Calculated properties

With HSE, we obtain for Y₈Si₅C in I4̄ (biaxial ε∥ = +1.2%, (001) plane) a mean atomic volume of 23.7 A^3/atom.
With r²SCAN, we obtain for Mg₄ZnO₅ in I4/mmm a mean atomic volume of 9.3 A^3/atom.
Calculations on InBNP in P3m1 (pressurized to 10 GPa) with r²SCAN yield a mean atomic volume of 13.0 A^3/atom.
With MACE-MPA-0 (machine-learned potential), we obtain for Be2Mg3Se5 in R3m a mean atomic volume of 23.1 A^3/atom.
Calculations on MgIn2Se4 in I-42m (+0.8% biaxial strain in the (110) plane) with GGA-PBEsol yield a mean atomic volume of 28.1 A^3/atom.
Calculations on SrAu₃Ag₂ in P6/mmm with OFR2 yield a mean atomic volume of 20.8 A^3/atom.
With PBEsol0+SOC, we obtain for PbSn₂ZnSe₃S in Cm a mean atomic volume of 26.7 A^3/atom.
With GFN1-xTB (tight binding), we obtain for SnGeSi in P3m1 (biaxial ε∥ = +1%, (0001) plane) a mean atomic volume of 26.3 A^3/atom.
Calculations on TaNi₅Al₄ in P4/mmm with r²SCAN yield a mean atomic volume of 12.2 A^3/atom.
Calculations on NbNiAl₂ in Pmmn with N12 yield a mean atomic volume of 14.5 A^3/atom.
Calculations on dinickel germanide (Ni₂Ge) in P6₃/mmc (biaxial ε∥ = -1%, (112̄0) plane) with PET-OMat-S (machine-learned potential) yield a mean atomic volume of 11.7 A^3/atom.
With GGA-PBEsol, we obtain for Ga₆PSb₅ in P3m1 a mean atomic volume of 27.1 A^3/atom.
Calculations on Ba₂CN₂Br₂ in C2/m (biaxial ε∥ = -1.5%, (001) plane) with PET-MAD-S 1.6+D3(BJ) (machine-learned potential) yield a mean atomic volume of 26.2 A^3/atom.
With GGA-PBEsol, we obtain for Sc₄Sb₃Se in Pm3̄m a mean atomic volume of 23.4 A^3/atom.
Calculations on MgHfPd2 in Fm-3m with LAK yield a mean atomic volume of 17.7 A^3/atom.
Calculations on aluminum thiophosphate (AlPS₄) in I4̄ (biaxial ε∥ = -2%, (001) plane) with GGA-PBEsol yield a mean atomic volume of 21.6 A^3/atom. In experiments on unstrained AlPS4 (P222), the volume is 23.99 Å³/atom (diffraction).